When BaPbHf2O6 in Pmm2 is calculated with GGA-PBEsol, the formation energy from the elements is -3.05 eV/atom.

When ordered Hg0.5Zn0.5S in R3m (cell parameters taken from HgZnSe2) is calculated with DFT-LDA, the minimum optical phonon frequency ω_min at the Γ point (imaginary modes negative) is 44.96 cm-1.

Measurements on PbTiO3 (P4mm) find a volume of 12.68 Å³/atom (298 K, diffraction). When tetragonal PbTiO3 in P4mm is calculated with GGA-PBE, the average volume per atom is 14.1 A^3/atom.

We ran r2SCAN meta-GGA on ordered Hf0.25Zr0.75O2 in C2/m (at a pressure of 4 GPa) and found that its unit cell dimension a is 11.85 Å, its lattice parameter b is 3.572 Å, its c lattice constant is 6.188 Å, its calculated density is 7.470 g/cm³, its mean nearest-neighbour distance is 2.178 Å and its shortest Hf–X distance (X in the first shell) is 2.169 Å.

When BaPb3Al2Nb2O12 in I4mm is calculated with r2SCAN meta-GGA, the unit cell dimension a is 5.612 Å, the c lattice constant is 15.75 Å, the calculated density is 7.974 g/cm³ and the mean nearest-neighbour distance is 2.094 Å.

We ran PBE+D3(BJ) on AlBN2 in P-3m1 (at a pressure of 3 GPa) and found that its volumetric strain is -8.497 %.

As measured, Li3Sb (P63/mmc) has a band gap of 1.0 eV (α, Na3As type, thermal gap, approximate). We ran HSE06@PBE on hexagonal Li3Sb and found that its theoretical bandgap energy is 0.99 eV.

When PbB2GeO6 in R-3 is calculated with GGA-PBEsol, the theoretical bandgap energy is 3.71 eV.

We ran PW91 on Zr2TiNiSi4 in Pm (uniaxial ε_[010] = -3%, ε⊥ = 0) and found that its theoretical bandgap energy is 0.00 eV.

When Ag3FBr2 in P-3m1 is calculated with GGA-PBE, the G_VRH is 7.09 GPa, the Young's modulus (Voigt–Reuss–Hill average) is 20.20 GPa, the elastic stiffness c11 is 59.49 GPa, the elastic stiffness c12 is 48.35 GPa, the elastic stiffness c13 is 40.17 GPa and the elastic stiffness c33 is 43.41 GPa.

We ran LAK on TaWMo in Fmm2 (+1.5% uniaxial strain parallel to [100]) and found that its DOS near EF (about ±0.2 eV) is 0.488 states/eV per atom and its mean carrier speed at the Fermi energy is 6.917 10⁵ m/s.

We ran MACE-MPA-0 (machine-learned potential) on AlNO4 in P3221 (remark: without LO-TO splitting) and found that its ω_max(Γ) is 968 cm-1.

We ran PET-OMAD-S+D3(BJ) (machine-learned potential) on CaSeO4 in I41/a and found that its average volume per atom is 12.0 A^3/atom.

When Ta2O5 in Cmmm is calculated with GGA-PBE (remark: without LO-TO splitting), the ω_max(Γ) is 830 cm-1.

We ran DFT-LDA on NaCl-type RbBr and found that its directionally averaged hole effective mass (harmonic mean) is 1.139 m_0.

When Y2TaNbO8 in C2 (-1.2% uniaxial strain along [100]) is calculated with GGA-PBE, the theoretical direct gap Eg,dir is 3.820 eV.

We ran GGA-PBE on Ag2CoSb in Fm-3m (cell parameters taken from Ag2CoAl) (remark: doubtful) and found that its largest local magnetic moment (spin contribution) is 0.991 μB.

When 2H-Si0.5Ge0.5 is calculated with r2SCAN meta-GGA (remark: doubtful: it includes the strain energy of another functional's geometry), the relative energy E_rel (reference: Cm structure) is 21.97 meV per atom.

We ran PBE0@PBE on ordered Cd0.25Mg0.75S in P3m1 and found that its theoretical bandgap energy is 3.87 eV.

Measurements on unstrained Sc2O3 (Ia-3) find a volume of 11.80 Å³/atom (diffraction). We ran rigid-ion Morse (force field) on Sc2O3 in R-3c (-3% uniaxial strain parallel to [1-100]) and found that its average volume per atom is 11.6 A^3/atom.

When MnPO4 in Cmcm (+2% equibiaxial strain in (001)) is calculated with GGA-PBE, the average volume per atom is 11.5 A^3/atom.

When CsKHCl in P4mm is calculated with SevenNet-l3i5 (machine-learned potential), the formation energy from the elements is -1.05 eV/atom.

In experiments on unstrained RuS2 (Pa-3), the smallest direct gap is 1.85 eV. When pyrite-type RuS2 (+1.5% (001) biaxial strain, out-of-plane dimension fixed) is calculated with r2SCAN meta-GGA, the theoretical direct gap Eg,dir is 1.168 eV.

When B2 RuGa in Pm-3m is calculated with r2SCAN meta-GGA, the DOS near EF (about ±0.2 eV) is 0.855 states/eV per atom, the mean carrier speed at the Fermi energy is 4.965 10⁵ m/s, the G_VRH is 99.86 GPa, the Young's modulus (Voigt–Reuss–Hill average) is 260.8 GPa, the elastic stiffness c11 is 322.4 GPa and the elastic stiffness c12 is 174.3 GPa.

We ran DFT-LDA on MoAl3 in I4/mmm (-0.8% uniaxial strain along [110]) and found that its DOS near EF (about ±0.2 eV) is 0.750 states/eV per atom and its mean carrier speed at the Fermi energy is 3.192 10⁵ m/s.

We ran SevenNet-0 (machine-learned potential) on NbTiN2 in P4/mmm and found that its K0 is 293 GPa.

Experiment gives unstrained TiSi2 (Fddd) a volume of 14.14 Å³/atom (diffraction). We ran GGA-PBE on C54 TiSi2 in Fddd (+0.75% biaxial strain in the (001) plane) and found that its average volume per atom is 14.3 A^3/atom.

When RuCo2Pd in P4/mmm is calculated with GGA-PBEsol (remark: doubtful), the calculated density is 10.90 g/cm³, the mean nearest-neighbour distance is 2.502 Å, the unit cell dimension a is 3.024 Å, the c lattice constant is 5.421 Å and the mean Co-site bond distance (CN = 14) is 2.699 Å.

We ran GGA-PBEsol on YScTa2O8 in P2 (+1.5% (001) biaxial strain, out-of-plane dimension fixed) and found that its elastic strain energy is 5.322 meV per atom and its average in-plane normal stress (+ tensile, − compressive) is 5.070 GPa.

When CoCdO3 in R-3 is calculated with GGA-PBE, the DOS near EF (about ±0.2 eV) is 0.473 states/eV per atom, the largest local magnetic moment (spin contribution) is 0.701 μB and the relative energy E_rel (reference: C2/c structure) is -30.96 meV per atom.

When PtSeTe in P-3m1 (ordered P-3m1 structure with 25% unlike-atom pairs) is calculated with PBE+D3(BJ), the average volume per atom is 21.9 A^3/atom.

When Cu2ZnTiS4 in I-42m is calculated with PET-MAD-S 1.6 (machine-learned potential), the K0 is 82 GPa.